Q: What does MACE-MPA-0 (machine-learned potential) give for MnFePt2 [I-4m2] (-1.5% uniaxial strain along [001], other dimensions held)?
A: The energy relative to the unstrained structure is 2.530 meV/atom and the uniaxial normal stress (compression negative) is -3.815 GPa.

Q: What does PBEsol give for ZrSe [Fm-3m] (in the TbSe lattice)?
A: The electronic density of states near the Fermi level (within about 0.2 eV) is 1.014 states/eV per atom and the average Fermi velocity is 5.654 10⁵ m/s.

Q: What does PBE give for ordered In0.25Ga0.25Al0.5N [P-42m] ([110], [001] shear strain component = +6.75%)?
A: The calculated minimum direct band gap is 1.823 eV.

Task: estimate the WC result for B1 cadmium(II) selenide (initial structure: rock salt) (remark: doubtful: it includes the strain energy of another functional's geometry).
Answer: E − EWZ 82.68 meV/atom

Q: What does rev-vdW-DF2 give for SrAl2Te4 [I422] (in the BaAl2Te4 lattice)?
A: The bulk elastic modulus is 20 GPa.

Q: What does PBEsol give for Ga4SbAs3 [P-43m]?
A: The ρ is 5.372 g/cc, the average nearest-neighbour interatomic distance is 2.491 Å, the cell parameter a is 5.782 Å and the mean bond length between the Ga site and its 4 nearest neighbours is 2.505 Å.

Task: estimate the PBE result for barium aluminum tantalate [P4/mmm].
Answer: E_form -2.9 eV atom⁻¹

Task: estimate the HSE06@PBE result for LiAgCl2 [P4/mmm].
Answer: calculated minimum direct band gap 5.167 eV

Task: estimate the PBE result for Cr4MnFeB4 [P4/m].
Answer: electronic density of states near the Fermi level (within about 0.2 eV) 0.785 states/eV per atom, spin polarisation of the electronic states near the Fermi level 14.24 % and largest local spin magnetic moment μ_spin 1.554 Bohr magnetons

Q: What does PBEsol give for Li3Si [Pm-3m]?
A: The calculated E_gap is 0.0 eV.

Q: What does PBE give for an atomically thin sheet of AsNbSe4 (remark: doubtful)?
A: The workfunction is 5.2 eV.

Task: estimate the r2SCAN result for ordered Ti0.5Zr0.5Ge [Cmmm] (5 GPa).
Answer: cell parameter a 3.806 Å, lattice parameter b 4.781 Å, c-axis length 7.463 Å, ρ 6.954 g/cc, average nearest-neighbour interatomic distance 2.629 Å and mean bond length between the Zr site and its 12 nearest neighbours 2.965 Å

Q: What does PET-OMat-S (machine-learned potential) give for PtCo2NiSi4 [Pm]?
A: The frequency of the lowest Γ-point optical mode (negative values denote imaginary frequencies) is 109.7 cm^-1.

Q: What does PBE0 give for GeSi2 [P3m1]?
A: The calculated minimum direct band gap is 2.471 eV.

Q: What does SevenNet-l3i5 (machine-learned potential) give for In2CTe [R3m] (uniaxial [0001] strain of +1.5%, laterally clamped)?
A: The energy relative to the unstrained structure is 1.231 meV/atom and the uniaxial normal stress (compression negative) is 0.990 GPa.

Task: estimate the PBEsol result for ZrVCl6 [Fm-3m] (in the ZrTaCl6 lattice).
Answer: largest local spin magnetic moment μ_spin 2.424 Bohr magnetons

Task: estimate the PBE result for La3LuO6 [Cm].
Answer: calculated minimum direct band gap 4.009 eV

Task: estimate the PBEsol result for an atomically thin sheet of tantalum(IV) selenide.
Answer: electronic density of states near the Fermi level (within about 0.2 eV) 0.797 states/eV per atom and average two-dimensional elastic modulus E2D 90.42 N/m

Q: What does PBEsol give for InGaO3 [R-3]?
A: The cell parameter a is 5.242 Å, the c-axis length is 14.12 Å, the ρ is 6.898 g/cc, the average nearest-neighbour interatomic distance is 1.988 Å, the shortest In–X distance (X in the first shell) is 2.110 Å and the largest In–ligand distance in the first coordination shell is 2.277 Å.

Q: What does rVV10 give for Mo2S3Te [P3m1]?
A: The cell parameter a is 3.306 Å, the c-axis length is 12.86 Å, the ρ is 5.670 g/cc, the average nearest-neighbour interatomic distance is 2.498 Å, the shortest Mo–X distance (X in the first shell) is 2.437 Å and the largest Mo–ligand distance in the first coordination shell is 2.741 Å.

Task: estimate the rVV10 result for SbB3N4 [Imm2] (3 GPa).
Answer: cell parameter a 2.639 Å, lattice parameter b 12.20 Å, c-axis length 6.194 Å, ρ 3.501 g/cc and average nearest-neighbour interatomic distance 1.482 Å

Q: What does PBEsol give for rock-salt scandium(III) nitride [Fm-3m] (+3% (001) biaxial strain) (remark: without LO-TO splitting)?
A: The top zone-centre optical mode is 359 cm^-1.
When ScN (Fm-3m) is measured, the highest zone-centre phonon is 340.7 cm⁻¹ (film, spectroscopic ellipsometry).

Q: What does PBEsol give for LiGa2 [P6/mmm] (remark: without LO-TO splitting)?
A: The top zone-centre optical mode is 262 cm^-1.

Q: What does PBEsol give for Mg3Sn2O5 [I4/mmm] (remark: without LO-TO splitting)?
A: The top zone-centre optical mode is 602 cm^-1.